First-principles data

formula & symmetry & case & observed & functional & remark & result \\
\hline
ZnCd4Te5 & I-4, #82 & - & - & r2SCAN+rVV10 & - & net spin moment 0.00 μB/atom \\
Sc2NF & R-3m, #166 & - & - & r²SCAN & - & density 4.14 g/cc; E_hull (compound itself excluded from the hull) 219 meV atom⁻¹; cohesion energy 5.73 eV per atom; density of states at the Fermi level 0.21 per eV per atom \\
FeCa3O6 & R-3, #148 & - & - & r²SCAN & - & net spin moment 0.40 μB/atom \\
CrCeB4 & Pbam, #55 & - & - & r²SCAN & - & formation energy per atom -0.59 eV per atom \\
AlBaH5 & Pna2_1, #33 & - & - & the RPA on a reaction (on r2SCAN's orbitals) & - & ΔE_RPA for H2 evolution 0.60 eV per molecule \\
Sn3NiY(201) slab & Pbcm, #57 & ISPIN = 1 & - & r²SCAN & - & work function Φ 3.95 eV \\
In3YS6 & R3, #146 & - & - & r²SCAN & - & formation energy per atom -1.13 eV per atom \\
BeLiKO2 & C2/c, #15 & - & - & HSE & - & calculated minimum direct band gap 7.10 eV \\
GeV4S8 & F-43m, #216 & - & band gap = 0.35 eV (cubic lacunar spinel, single crystal, 300 K, infrared reflectivity), density = 3.932 g/cm³ (cubic, calculated from X-ray cell) & HSEsol & - & calculated minimum direct band gap 1.03 eV; density 3.88 g/cc; E_hull (compound itself excluded from the hull) 23 meV atom⁻¹ \\
Pt2YSi & Pnma, #62 & - & - & r²SCAN & - & density 12.07 g/cc; E_hull (compound itself excluded from the hull) -3 meV atom⁻¹; cohesion energy 6.28 eV per atom; density of states at the Fermi level 0.37 per eV per atom \\
In5Co2Zr4(001) slab & P2/m, #10 & - & - & r²SCAN & - & surface formation energy 1.30 J/m^2 \\
BiInS2 & P21/m & - & - & r²SCAN & - & density 5.97 g/cc; E_hull (compound itself excluded from the hull) 19 meV atom⁻¹; cohesion energy 3.20 eV per atom \\
In3Rh4Nb & I4/mmm, #139 & - & - & r²SCAN & - & volume 16.3 Å^3/atom \\
SrAlSiN3 & P21 & - & SrAlSiN3 (orthorhombic, Cmc21): density = 4.145 g/cm³ (calculated from X-ray cell) & HSE & - & calculated minimum direct band gap 4.76 eV; density 4.20 g/cc; E_hull (compound itself excluded from the hull) 6 meV atom⁻¹ \\
Pt3Mg2O8 & R-3m, #166 & - & - & r²SCAN & - & net spin moment 0.00 μB/atom \\
Sn4AuCs3 & Pmmn, #59 & - & - & HSE & - & calculated minimum direct band gap 1.23 eV; calculated SOC-corrected band gap 1.02 eV \\
IrCaO3 & Pnma, #62 & - & - & r2SCAN+DMFT at 600 K & - & share of the density of states projected onto magnetic ions at the poorer gap edge in dynamical mean-field theory (0 if there is no gap or a wide band sets it) 0.00 % \\
Ti2CrRh & Fm-3m & - & - & r²SCAN & - & net spin moment 0.20 μB/atom \\
AgTlTe(100) slab & Pnma, #62 & - & - & r²SCAN & perhaps lowered by a distortion & surface formation energy 0.32 J/m^2 \\
Mn8Ge & Fmmm, #69 & - & - & r²SCAN & - & B0 81 GPa \\
AsTe & Fm-3m, #225 & - & - & r2SCAN+rVV10 & - & density 6.63 g/cc; E_hull (compound itself excluded from the hull) 124 meV atom⁻¹; cohesion energy 2.65 eV per atom; density of states at the Fermi level 0.48 per eV per atom \\
La4Si2O7Se3 & I4_1/amd, #141 & - & - & HSE & - & HSE06 Young's modulus 121 GPa; elastic shear modulus μ at the HSE06 level 46 GPa; HSE06 bulk modulus 105 GPa; specific modulus 21.0 GPa cm³/g \\
NiGeB2O6 & R-3, #148 & - & - & r2SCAN+U & - & B0 193 GPa \\
CrFeO3 & R3c, #161 & - & - & r²SCAN & - & site magnetic moment (max.) 3.73 μ_B; magnetisation μ0M 0.00 T; energy by which FM order is favored over the best competing order -213 meV per magnetic atom \\